Computed values

crystal & symmetry & system & method & volume [Å³/atom] & measured \\
\hline
willemite-II Si3N4 & I-43d & - & r²SCAN & 10 & Si3N4 (P63/m): volume = 10.40 Å³/atom (295 K, diffraction) \\
MnCoNi2 & Pmmm & -4.5% uniaxial strain along [001] & GGA-PBE & 11 & - \\
hexagonal ordered W$_{0.5}$Mo$_{0.5}$Te$_{2}$ & P$\bar{6}$m2 & biaxially strained by -2.25% in the (0001) plane & rev-vdW-DF2 & 25 & - \\
trigonal ordered InTe$_{0.25}$Se$_{0.25}$S$_{0.5}$ & P3m1 & - & PBE+D3(BJ) & 29 & - \\